First-principles data

## rock-salt SnSe (Fm-3m)
SevenNet-l3i5 (machine-learned potential) results
atomic volume: 28 Å³ per atom
measured: volume = 27.27 Å³/atom (diffraction)

## Ir2PtPdSi4 (Pm)
LAK results
atomic volume: 15 Å³ per atom

## 4H-strontium manganese trioxide (P63/mmc), uniaxial [1-100] strain of +2.4%
CHGNet 0.3.0 (machine-learned potential) results
remark: not the ground state
atomic volume: 12 Å³ per atom
measured: unstrained SrMnO3 (P63/mmc): volume = 11.64 Å³/atom (diffraction)

## cubic FeAl (iron monoaluminide) (Pm-3m), (110) plane strained biaxially by +2%
MEAM (force field) results
atomic volume: 13 Å³ per atom
measured: unstrained FeAl (Pm-3m): volume = 12.32 Å³/atom (diffraction)

## monoclinic Sn4GeSi7 (Pm), (001) plane strained biaxially by -1%
DFT (PBEsol) results
atomic volume: 24 Å³ per atom

## Pb2BiTaO6 (P4/mmm)
MACE-MPA-0 (machine-learned potential) results
atomic volume: 16 Å³ per atom

## tetragonal Hf8N5 (P-4m2)
PET-OMat-S (machine-learned potential) results
atomic volume: 14 Å³ per atom

## monoclinic NaSb (P21/c)
optB88-vdW results
atomic volume: 30 Å³ per atom
measured: volume = 29.80 Å³/atom (diffraction)

## rhombohedral SnZnSe2 (R-3m)
DFT (PBE) results
atomic volume: 24 Å³ per atom

## monoclinic Sc5In2N7 (C2/m), C2/m chemical order, 48% hetero-pairs
r2SCAN meta-GGA results
atomic volume: 12 Å³ per atom

## trigonal GaAlP2 (P3m1), P = 8 GPa
DFT-LDA results
atomic volume: 19 Å³ per atom

## BiTiO3 (Pm-3m)
MACE-MPA-0 (machine-learned potential) results
atomic volume: 12 Å³ per atom

## rhombohedral Ge3Si3N8 (R3)
DFT (PBE) results
atomic volume: 11 Å³ per atom

## tetragonal BiO2 (bismuth tetroxide) (P42/mnm), P = 8 GPa
LAK results
atomic volume: 15 Å³ per atom
measured: BiO2 (P21/m) at ambient pressure: volume = 23.80 Å³/atom (298 K, diffraction)

## rhombohedral WMo3 (R-3m), uniaxial [1-100] strain of -2.4%
PET-MAD-S 1.6 (machine-learned potential) results
atomic volume: 16 Å³ per atom

## B20 CoSi (P213), +2% uniaxial strain along [001]
DFT (PBEsol) results
atomic volume: 11 Å³ per atom

## cubic CdZn3Te4 (P-43m)
DFT (PBE) results
atomic volume: 31 Å³ per atom

## Ba2SmCu3O7 (Pmmm), -2% biaxial strain in the (001) plane
DFT (PBEsol) results
atomic volume: 13 Å³ per atom
measured: unstrained Ba2SmCu3O7 (Pmmm): volume = 13.57 Å³/atom (diffraction)

## Na2MgCd (P63/mmc), +1.5% uniaxial strain along [1-100]
MACE-MPA-0 (machine-learned potential) results
atomic volume: 29 Å³ per atom

## orthorhombic CsRbSr2Cl6 (Amm2), (001) plane strained biaxially by +1%
PET-OMAD-S+D3(BJ) (machine-learned potential) results
atomic volume: 30 Å³ per atom

## tetragonal Sr2TiCrO6 (P4/mmm)
PET-OMat-S (machine-learned potential) results
atomic volume: 12 Å³ per atom

## orthorhombic RuIrCu6Al8 (Cmmm), uniaxial [100] strain of -0.5%
DFT (PBE) results
atomic volume: 13 Å³ per atom

## rhombohedral K2SrC2O6 (R-3m)
MACE-MPA-0 (machine-learned potential) results
atomic volume: 16 Å³ per atom

## rhombohedral Al8P3NAs4 (R3m)
revPBE results
atomic volume: 21 Å³ per atom